At the PBEsol level, SrCaO2 (strontium calcium oxide) [R-3m, #166] (+2.4% uniaxial deformation along [0001]) shows an effective mass of electrons of 0.54 m_0. At the PBE level, Pb2NbZrO6 (lead niobium zirconium oxide) [P4/mmm, #123] shows a ΔHf of -2.18 eV per atom. According to PBE, Pt7Si4 (platinum silicide) [P-6m2, #187] has a ΔHf of -0.41 eV per atom. According to PBE, MgZnO2 [P3m1] (-2% biaxial strain in the (0001) plane) has a lattice strain perpendicular to the (0001) planes of 1.931 %. According to PBE, RuIr2Co intermetallic [C2/m, #12] (biaxial ε∥ = +1.6%, (001) plane) has a cell parameter a of 8.984 Å, a cell parameter along the b axis of 2.732 Å, a length of lattice vector c of 4.580 Å, a ρ of 16.39 g cm⁻³, a ⟨dNN⟩ of 2.655 Å and a d_min(Ir–first shell) of 2.644 Å. According to HSE06@PBE, WMo3Se2Te6 [Pm, #6] has a computed VBM–CBM gap of 1.13 eV. At the PBE level, HfWS4 (hafnium tungsten sulfide) [Pc, #7] shows a ρ of 7.069 g cm⁻³, a ⟨dNN⟩ of 2.445 Å, a cell parameter a of 6.083 Å, a cell parameter along the b axis of 6.049 Å, a length of lattice vector c of 6.382 Å and an interaxial angle β in the conventional cell of 101.1 deg. According to PET-OMAD-S (machine-learned potential), TiN (titanium nitride) (biaxial ε∥ = +1%, (001) plane) has an atomic volume of 9.4 Å³/atom. As measured, unstrained TiN (Fm-3m) has a volume of 9.49 Å³/atom (diffraction). According to PBE+D3(BJ), Al8Te3Se3S2 [P3m1, #156] has an effective mass of electrons of 0.53 m_0. According to PBE+U, Ba2Sr2Co3F14 (barium strontium cobalt fluoride) [P-62m, #189] has a maximum local spin moment of 2.770 Bohr magnetons. According to MACE-MPA-0 (machine-learned potential), InAlO3 [R-3c] has a min. optical phonon freq. at Γ (imag. as negative) of -147.1 cm⁻¹. According to PBE+D4, AlBP2 [P-3m1, #164] has a near-Fermi-level density of states (DOS, window half-width ≈ 0.2 eV) of 0.299 states/eV per atom.